Simulation summary

When GaInP2 (space group R3m, #160) (cell parameters taken from InGaAs2) is calculated with DFT-PBEsol (remark: doubtful: the gap is so narrow that the bands may be crossed or inverted), the computed Eg (direct) is 0.106 eV. Experimentally, unstrained Ga0.5In0.5P (CuPt-ordered, R3m) has a band gap of 1.85 eV (298 K, ordered alloy, smallest gap observed). We ran WC on InSc4N5 (space group Immm, #71) (-1.5% equibiaxial strain in (001)) and found that its computed Eg (direct) is 0.670 eV. We ran GW (G0W0@PBE) on ZnBe3O4 (space group Amm2, #38) (+0.75% strain applied along the [010] axis) and found that its computed Eg (direct) is 5.886 eV. We ran PBE+D3(BJ) on trigonal Se (-3.6% equibiaxial strain in (10-10)) and found that its computed Eg (direct) is 0.875 eV. Measurements on unstrained Se (P3221) find a smallest direct gap of 1.95 eV (at an unstated temperature). When GeSi3C4 (space group P3m1) (+1.5% biaxial strain in the (0001) plane, other dimensions held) is calculated with DFT-PBEsol, the computed Eg (direct) is 3.139 eV. We ran optB88-vdW on Lu2Te3 (space group R-3c, #167) (remark: doubtful: the cell isn't fully relaxed) and found that its computed Eg (direct) is 1.410 eV. We ran DFT-HSE06 on RbH (space group Fm-3m, #225) (cell parameters taken from CsH) and found that its computed Eg (direct) is 3.591 eV. In experiments on unstrained RbH (Fm-3m), the optical gap is 4.91 eV (at an unstated temperature, by optical transmission). When Ti2ZrPb3O9 (space group Pmm2, #25) (+2% equibiaxial strain in (001)) is calculated with DFT-HSE06, the computed Eg (direct) is 3.622 eV. We ran DFT (LDA) on Sn2Hf2S7Se (space group Cm, #8) ((001) in-plane biaxial strain of +2%, no out-of-plane cell relaxation) (remark: doubtful: the gap is so narrow that the bands may be crossed or inverted) and found that its computed Eg (direct) is 0.160 eV. When SrC2N2Se2 (space group C2/c, #15) (-3.6% strain applied along the [001] axis) is calculated with HSE06@PBE, the computed Eg (direct) is 4.241 eV. We ran DFT (LDA) on GeSi4C5 (space group R3m) and found that its computed Eg (direct) is 2.647 eV. We ran GW (G0W0@PBEsol) on rutile TiO2 (space group P4_2/mnm, #136) (+2.4% equibiaxial strain in (001)) and found that its computed Eg (direct) is 3.347 eV. Measurements on unstrained TiO2 (rutile, P42/mnm) find a smallest direct gap of 3.2 eV.